DFT results

Li4AgCuBi2 in R3m, neutral Li-on-Ag antisite, 32-atom cell
functional: vdW-DF2
electronic density of states near the Fermi level (within about 0.4 eV): 0.078 states/eV per atom

B1 InN
functional: DFT (LDA)
bulk elastic modulus: 183 GPa
observed: bulk modulus 170 GPa

SnSiO4 in Cmmm, Al substituting for Si, under +1.5% of biaxial strain in the (001) plane ({001} on the underlying tetragonal axes), 1 in 4
functional: DFT-PBEsol
calculated largest gap near E_F: 2.097 eV
calculated energy gap between occupied and unoccupied states: 0.000 eV

Ge in P-3m1, No. 164, neutral O_i defect, 36-atom simulation cell
functional: DFT-PBEsol
largest displacement of a host atom: 0.413 angstrom